{"formula": "LiNbSe3", "sg": "R-3c", "xc": "DFT (r2SCAN)", "remark": "doubtful", "electronic DOS in a window of about ±0.2 eV centered on the Fermi energy [states/eV per atom]": 0.126}
{"formula": "TaPbSe₂", "sg": "P6̄m2", "case": "+4.5% shear strain between [0001] and [1-100]", "xc": "DFT-PBE", "calculated VBM–CBM gap [eV]": 0.00, "measured": "unstrained TaPbSe2 (P-6m2): band gap = 0 eV (a metal, no gap)"}
{"formula": "Ga6N5As", "sg": "P3m1", "xc": "AM05", "remark": "doubtful: it includes the strain energy of another functional's geometry", "formation energy per atom [eV/atom]": -0.44}
{"formula": "ordered In₀.₅Ga₀.₅N", "sg": "R3m", "xc": "DFT-PBEsol", "calculated VBM–CBM gap [eV]": 0.18, "measured": "In0.5Ga0.5N (alloy, wurtzite, P63mc): band gap = 1.75 eV (film, 295 K, optical absorption)"}